Calculated properties

crystal  symmetry  case  functional  remark  result  experiment
nickeline (nickel arsenide)  P6₃/mmc  (0001)-plane biaxial strain: -3%  MACE-MPA-0 (machine-learned potential)  -  min. optical phonon freq. at Γ (imag. as negative) 112.7 cm^-1  -
ordered Ba₀.₅Sr₀.₅TiO₃  I4mm  under uniaxial strain of +1.5% in the [100] direction  GLLB-SC  doubtful  hole conductivity effective mass (directional harmonic mean) 1.381 m_e  -
CSiO4  F-43m  -  HSEsol  -  calculated E_g (direct) 7.604 eV  -
ordered Sn₀.₅Ge₀.₂₅Si₀.₂₅  P4̄m2  -  GFN1-xTB (tight binding)  -  min. optical phonon freq. at Γ (imag. as negative) 19.30 cm^-1  -
cubic cadmium fluoride  -  -  GW (G₀W₀@PBE)  -  calculated E_g (direct) 6.162 eV  smallest direct gap = 8.7 eV
CdZn₂Te₃ (cadmium zinc telluride)  C222₁  (100) plane strained biaxially by +2.25%, remaining dimensions unchanged  DFT (r2SCAN)  -  average nearest-neighbor distance ⟨d_NN⟩ 2.721 Å; shortest Zn–neighbor distance in the first coordination shell 2.691 Å; distance from Zn to its farthest first-shell neighbor 2.713 Å  -
CuPt-ordered InAs₀.₅Sb₀.₅  -  -  PBE+rVV10L  -  average volume per atom 32.5 Å³ per atom  -
tetragonal CsO2  I4/mmm  -  DFT (r2SCAN)  -  average volume per atom 23.1 Å³ per atom  volume = 24.55 Å³/atom (diffraction)
CuInOS  Pmm2  on the lattice of NaInOS  DFT (PBE)  -  average nearest-neighbor distance ⟨d_NN⟩ 2.199 Å; average of the 2 shortest interatomic distances from the Cu site 2.273 Å  -
NbWFe₂Ga₄Ge₄  I4̄2m  -  DFT (LDA)  not the ground state  magnetization M 0.26 μB per atom  -
ordered GaAs₀.₆Sb₀.₄  R3m  -  DFT (r2SCAN)  doubtful: it includes the strain energy of another functional's geometry  formation energy per atom -0.32 eV per atom  -
2H-copper gallium oxide  P6₃/mmc  -  DFT (PBE)  without LO-TO splitting  highest optical phonon frequency at Γ 723 cm^-1  CuGaO2 (rhombohedral delafossite, R-3m): highest zone-centre phonon = 729 cm⁻¹ (Raman spectroscopy)
TiAlN₂ (titanium aluminum nitride)  P3m1  -  DFT (LDA)  -  density of states within about 0.4 eV of the Fermi energy 0.363 states/eV per atom; spin polarization P close to the Fermi level 0.81 %; largest atomic spin magnetic moment 0.240 μ_B  -
PdPt₂Ni intermetallic  Pmmm  -  DFT (PBE)  -  distance from Pd to its farthest first-shell neighbor 2.767 Å  -
BaTi3O6  R32  -  DFT (PBE)  -  density of states within about 0.2 eV of the Fermi energy 0.520 states/eV per atom; spin polarization P close to the Fermi level 95.99 %; largest atomic spin magnetic moment 1.144 μ_B  -
ordered SrZr₀.₅Ti₀.₅O₃  I4/m  (110)-plane biaxial strain: -1.5%  PET-OMat-S (machine-learned potential)  -  average volume per atom 12.9 Å³ per atom  -
AlGa5N6  Cm  -  DFT (PBE)  -  average volume per atom 11.6 Å³ per atom  -
ordered Sn₀.₅Ge₀.₅  Imm2  under uniaxial strain of -1% in the [010] direction  DFT (r2SCAN)  -  calculated E_g 0.00 eV  -
Ti3Mo3Al2C4  P3m1  -  PET-OMat-S (machine-learned potential)  -  min. optical phonon freq. at Γ (imag. as negative) 65.18 cm^-1  -
KRu2S6  Fd-3m  -  MACE-MPA-0 (machine-learned potential)  -  longitudinal wave velocity of the polycrystalline aggregate 3.729 km/s; isotropic aggregate V_S 1.107 km/s; Θ_D (elastic) 133.6 K  -
B1 indium monoselenide  -  -  DFT (LDA)  doubtful: it includes the strain energy of another functional's geometry  ΔE (vs. P6̄m2 phase) 25.90 meV per atom  -
InGaAlP₃ (indium gallium aluminum phosphide)  Cm  under uniaxial strain of -3% in the [010] direction  DFT (PBE)  -  min. optical phonon freq. at Γ (imag. as negative) 79.04 cm^-1; ε_∞ (isotropic average) 9.873; isotropically averaged refractive index n(λ → ∞) 3.142  -
HfV₂Nb₂N₅ (hafnium vanadium niobium nitride)  R3m  -  PET-MAD-S 1.6 (machine-learned potential)  without LO-TO splitting  highest optical phonon frequency at Γ 612 cm^-1  -
ordered TiS₁.₅Se₀.₅  P3m1  at p = 1 GPa  DFT (PBE)  -  density of states within about 0.2 eV of the Fermi energy 0.235 states/eV per atom  -
ordered Sc₀.₅Al₀.₅N  C2/m  -  DFT (LDA)  -  average volume per atom 9.5 Å³ per atom  -
magnesium oxide  -  -  DFT (r2SCAN)  -  average volume per atom 9.2 Å³ per atom  volume = 9.34 Å³/atom (diffraction)
YSc₄N₅ (yttrium scandium nitride)  R3̄m  under uniaxial strain of -1% in the [0001] direction  DFT (PBEsol)  -  average volume per atom 11.7 Å³ per atom  -
BaPbSn₂O₆ (barium lead tin oxide)  P4/mmm  -  GW (G₀W₀@PBE)  -  calculated E_g 2.36 eV  -
potassium zinc fluoride fluoroperovskite  -  under uniaxial strain of -0.8% in the [001] direction  DFT (r2SCAN)  -  strain energy E_s 0.309 meV per atom; uniaxial normal stress (compression negative) -0.951 GPa  -
Sr₂HfRuO₆ (strontium hafnium ruthenium oxide)  I4/m  (100)-plane biaxial strain: +1%  RPBE  -  density of states within about 0.2 eV of the Fermi energy 0.295 states/eV per atom; spin polarization P close to the Fermi level -99.42 %; largest atomic spin magnetic moment 1.375 μ_B; strain energy E_s 2.366 meV per atom; ⟨σ_∥⟩ (tension positive) 2.742 GPa  -
ScTiBiAlO6  R3  -1.6% biaxial strain in the (0001) plane  DFT (PBEsol)  -  average volume per atom 11.4 Å³ per atom  -
In4As3N  P-43m  -  DFT (PBE)  -  density of states within about 0.2 eV of the Fermi energy 0.100 states/eV per atom  -